Computed values

r2SCAN+rVV10 run on FeAg3 (Pm-3m, #221) (remark: not the ground state) finished: average volume per atom = 16.2 Å³/atom
LDA run on Mn3Sn (Pm-3n) (remark: not the ground state; doubtful) finished: average volume per atom = 12.5 Å³/atom [expt.: Mn3Sn (P63/mmc): volume = 15.77 Å³/atom (diffraction)]
optB88-vdW run on Rb2MgPo2 (Ibam, #72) finished: average volume per atom = 43.3 Å³/atom
r2SCAN+D3(BJ) run on C14H14Cl2N2OZn (P-1) finished: average volume per atom = 10.6 Å³/atom [expt.: volume = 11.29 Å³/atom (293 K, diffraction)]
PET-OMAD-S (machine-learned potential) run on Zr2Co3Ni (R-3m, #166), +0.75% biaxial strain in the (10-10) plane finished: average volume per atom = 13.3 Å³/atom
PBEsol run on Pb3O4 (Pbam), -0.5% uniaxial strain along [100] finished: average volume per atom = 16.5 Å³/atom [expt.: unstrained Pb3O4 (P42/mbc): volume = 18.20 Å³/atom (293 K, diffraction)]
SevenNet-0+D3(BJ) (machine-learned potential) run on Na3CrO8 (I-42m, #121) finished: average volume per atom = 11.6 Å³/atom
HSE06 run on Li3PdGa2Al3 (P-62m, #189) finished: average volume per atom = 15.4 Å³/atom
AM05+SOC run on TaP (Fm-3m, #225) finished: average volume per atom = 15.7 Å³/atom
HSE06 run on CaPbSn2Te4 (Cmmm) finished: average volume per atom = 33.0 Å³/atom
r2SCAN+rVV10 run on InNbP2O8 (C2/m, #12), at 6 GPa finished: average volume per atom = 12.4 Å³/atom
PET-MAD-S 1.6+D3(BJ) (machine-learned potential) run on C28H14I2N4 (P-1) (remark: doubtful: it relaxed to a cell whose proportions differ from the given one's by over 8%) finished: average volume per atom = 11.5 Å³/atom
SevenNet-l3i5 (machine-learned potential) run on BaPt2Ge (P63/mmc, #194) finished: average volume per atom = 24.5 Å³/atom
EAM (force field) run on Fe6Pt5Ni (Immm, #71), +2% biaxial strain in the (100) plane finished: average volume per atom = 12.6 Å³/atom
SevenNet-0 (machine-learned potential) run on FeTi2Si2 (P4/mbm, #127) finished: average volume per atom = 13.7 Å³/atom
CHGNet 0.3.0 (machine-learned potential) run on hexagonal Gd2O2S, +0.75% biaxial strain in the (11-20) plane finished: average volume per atom = 17.5 Å³/atom [expt.: unstrained Gd2O2S (P-3m1): volume = 17.15 Å³/atom (293 K, diffraction)]